When the strontium barium titanium oxide SrBaTi2O6 (P4/mmm) (lattice fixed to that of SrBaHf2O6) is calculated with HSE06, the calculated lowest direct bandgap is 2.869 eV. When SrBaTi2O6 (alloy, Pm-3m) is measured, the smallest direct gap is 3.96 eV (film, optical transmittance).
When a 2D sheet of calcium zinc bromide CaZnBr4 is calculated with PBE, the calculated lowest direct bandgap is 3.477 eV.
We ran rSCAN on the strontium titanium tin oxide Sr2TiSnO6 (P4/mmm) and found that its calculated lowest direct bandgap is 2.723 eV.
When GeSi3O8 (C2/m) (+1% biaxial strain in the (010) plane) is calculated with HSE06@PBE, the calculated lowest direct bandgap is 5.931 eV.